Within HSE06@PBE, trigonal Zn₂SSe in P3m1 is found to have a calculated E_g of 2.50 eV.

trigonal Ce₂ZrO₆ in P3̄m1 ((0001) plane strained biaxially by +0.8%) was studied in DFT-PBE, where its strain perpendicular to the (0001) plane equals -0.899 %.

orthorhombic Mo₂VReS₈ in Pmm2 was studied in DFT (LDA) (remark: doubtful: it includes the strain energy of another functional's geometry), where its enthalpy of formation equals -1.04 eV per atom.

Within DFT (LDA), trigonal Rh₂Ni in P3̄m1 is found to have a net magnetic moment μ of 0.09 μB per atom.

hexagonal ZrRuSi in P6̄2m ((112̄0) plane strained biaxially by +1%) was studied in DFT-PBEsol, where its density of states within about 0.2 eV of the Fermi energy equals 0.452 states/eV per atom, its strain energy per atom equals 3.155 meV per atom and its mean in-plane stress (negative in compression) equals 3.546 GPa.

AlB2-type YB2 in P6/mmm (+1.5% uniaxial strain along [1-100], other dimensions held) was studied in DFT-PBEsol, where its mean nearest-neighbour (NN) spacing equals 2.158 Å, its minimum first-shell coordination distance d_min of B equals 1.891 Å and its maximum first-shell bond length around boron equals 1.927 Å.

trigonal Sc₂AlBN₄ in P3m1 (under 8 GPa pressure) was studied in DFT-PBEsol, where its cell volume per atom equals 10.8 Å3/atom.

Within DFT-PBEsol, orthorhombic BaPb₂Ti₃O₉ in Cmmm (remark: doubtful) is found to have an electron effective mass m* of 0.62 m0.

Within PET-OMat-S+D3(BJ) (machine-learned potential), monoclinic Al₃Nb₃N₈ in Pm is found to have a lowest ω_opt(Γ) (< 0 if imaginary) of 85.74 cm-1.

Sr2CdFeO4 in I4/mmm (-2.4% biaxial strain in the (100) plane) was studied in DFT-PBEsol, where its cell volume per atom equals 13.6 Å3/atom.

Within DFT-PBE, a sheet of TiSnSSe3 (+2% uniaxial strain along a shortest lattice vector) is found to have a calculated E_g of 0.00 eV.

Experiment gives unstrained NaAgO (I4/mmm) a = 9.52, c = 4.617 Å. Within DFT-PBE, NaAgO in I4/mmm (+1% uniaxial strain along [001]) is found to have an a-axis lattice constant of 9.540 Å, a cell parameter along the c axis of 4.740 Å, a theoretical density of 4.522 g/cc, a mean nearest-neighbour (NN) spacing of 2.183 Å, a minimum first-shell coordination distance d_min of Na of 2.388 Å and a maximum first-shell bond length around sodium of 2.388 Å.

K2Pb2Se5 in C2/c was studied in DFT (LDA) (remark: doubtful), where its harmonic mean of the directional hole effective masses equals 0.739 m0.

Au3CdNiSe4 in P-43m was studied in DFT-PBEsol, where its net magnetic moment μ equals 0.08 μB per atom.

Measurements on Te (P3221) find a shear modulus of 16.7 GPa (polycrystal, 298 K), a Young's modulus of 41 GPa, a C11 of 34.4 GPa (single crystal), a C12 of 8 GPa, a C13 of 25 GPa (trigonal, adiabatic) and a C33 of 70.8 GPa (single crystal). Within DFT-PBEsol, trigonal Te in P3221 is found to have a VRH shear modulus G of 23.48 GPa, an E_VRH of 58.03 GPa, an elastic stiffness c11 of 53.89 GPa, an elastic stiffness c12 of 13.13 GPa, an elastic stiffness c13 of 33.77 GPa and an elastic stiffness c33 of 88.43 GPa.

When unstrained InP (F-43m) is measured, the volume is 25.41 Å³/atom (diffraction). wurtzite indium phosphide in P6₃mc ((0001) plane strained biaxially by -1%) was studied in GFN1-xTB (tight binding), where its cell volume per atom equals 26.4 Å3/atom.

orthorhombic Ti₂PtPdSi₂ in Pmn2₁ (uniaxial strain ∥ [001]: -1.2%) was studied in DFT-r2SCAN, where its strain energy per atom equals 1.969 meV per atom and its σ_uniaxial (tensile > 0) equals -3.489 GPa.

orthorhombic NbRu₃Al₂ in Cmmm (uniaxial strain ∥ [001]: +3.6%) was studied in MACE-MPA-0 (machine-learned potential), where its cell volume per atom equals 14.8 Å3/atom.

Within MACE-MPA-0 (machine-learned potential), orthorhombic In₂GaAlSb₄ in Pmm2 (remark: without LO-TO splitting) is found to have a top zone-centre optical mode of 278 cm-1.

Within r2SCAN+D3(BJ), Lu4AlNbO10 in Cc (+1.5% biaxial strain in the (001) plane) (remark: doubtful: the result may have an error that comes from the set-up or the analysis) is found to have an electron effective mass m* of 1.56 m0.

B2NP in P3m1 (-1% uniaxial strain along [1-100]) was studied in DFT-PBEsol, where its lowest ω_opt(Γ) (< 0 if imaginary) equals 267.4 cm-1.

Within DFT-PBE, GeSiN2O in P21 (+2.4% biaxial strain in the (001) plane) (remark: doubtful) is found to have a harmonic mean of the directional hole effective masses of 5.464 m0.

Within PET-OMAD-S+D3(BJ) (machine-learned potential), Ga2AlP3 in I-4m2 is found to have an elastic stiffness c44 of 57.81 GPa, a VRH Poisson's ratio of 0.280, an empirically estimated Vickers hardness of 6.634 GPa, a longitudinal wave speed c_L in a polycrystal of 6.280 km s⁻¹, a v_t (polycrystal) of 3.472 km s⁻¹ and a Debye temperature Θ_D from the average sound velocity of 426.5 K.

Within PET-OMat-S+D3(BJ) (machine-learned potential), rhombohedral Mg₃ZnO₄ in R3̄m (-2.25% (101̄0) biaxial strain, out-of-plane dimension fixed) is found to have a strain energy per atom of 12.79 meV per atom and a mean in-plane stress (negative in compression) of -10.01 GPa.

Within DFT-r2SCAN, orthorhombic ZrTi₃S₈ in C222 ((001) plane strained biaxially by -1%) is found to have a density of states within about 0.4 eV of the Fermi energy of 0.136 states/eV per atom, a strain energy per atom of 1.312 meV per atom and a mean in-plane stress (negative in compression) of -0.864 GPa.

Within vdW-DF-cx, monoclinic Hf₅TiN₆ in P2/m is found to have a cell volume per atom of 11.2 Å3/atom.

orthorhombic AlB₂N₃ in Cmc2₁ ((010) plane strained biaxially by +0.8%) was studied in TPSS, where its calculated lowest direct band-gap energy E_dir equals 4.806 eV.

monoclinic SnGe₃SSe₃ in Pm (uniaxial strain ∥ [001]: -1.5%) was studied in HSE06@PBE, where its calculated lowest direct band-gap energy E_dir equals 1.340 eV.

tetragonal LaNi₂P₂ in I4/mmm (constrained to the LaNi₂Ge₂ lattice) was studied in DFT-PBE, where its density of states within about 0.2 eV of the Fermi energy equals 0.562 states/eV per atom, its direction-averaged ω_p equals 4.237 eV, its Drude plasma frequency for light polarized in the basal plane equals 3.982 eV, its Drude plasma energy ħω_p along the c axis equals 4.706 eV, its bulk resistivity × MFP, directional mean equals 13.41 10⁻¹⁶ Ω m² and its bulk resistivity × MFP, basal plane equals 14.35 10⁻¹⁶ Ω m².

trigonal CdGe₂SiTe₅ in P3m1 ((0001) plane strained biaxially by -0.8%) was studied in DFT (LDA), where its density of states within about 0.2 eV of the Fermi energy equals 0.582 states/eV per atom and its mean in-plane stress (negative in compression) equals -0.253 GPa.

Within rev-vdW-DF2, a free-standing 2D crystal of SnGeSb₄Te₈ (uniaxial strain of -1% parallel to the shortest primitive vector) is found to have an electron effective mass m* of 0.11 m0.

orthorhombic HfZr₂MoN₄ in Pmm2 was studied in DFT-r2SCAN, where its density of states within about 0.2 eV of the Fermi energy equals 0.339 states/eV per atom.